compound & space group & method & E$_{form}$ [eV atom⁻¹] & experimental value \\
\hline
Mn$_2$SbN$_3$ & Amm2, orthorhombic & PBE & 0.12 & - \\
P$_4$S$_6$Br$_2$ & P1, triclinic & r2SCAN+rVV10 & -0.16 & - \\
CsCl-type NiSi & - & r2SCAN & -0.24 & NiSi (Pnma): formation enthalpy = -86.3 kJ/mol, or -0.447 eV/atom \\
RbK2Ag3P2 & R-3m & HSEsol & -0.36 & - \\
Li2MgPb & Fm-3m & r2SCAN & -0.31 & - \\
MoO$_5$Se & Cc, monoclinic & r2SCAN+U & -1.39 & - \\
TcHfBa$_2$O$_6$ & P4/mmm, tetragonal & r2SCAN & -3.03 & - \\
Ni$_3$Cs$_2$Se$_4$ & Fmmm, orthorhombic & r2SCAN & -0.78 & - \\
Bi$_3$Tl$_3$Sr$_2$ & Fmmm, orthorhombic & r2SCAN & -0.49 & - \\
BeHPO4·5H2O & P1 & r2SCAN+rVV10 & -1.46 & - \\
EuYBi & I4/mmm & r2SCAN+rVV10 & -0.88 & - \\
ZnGd$_4$Li & P4/mmm, tetragonal & PBE & -0.08 & - \\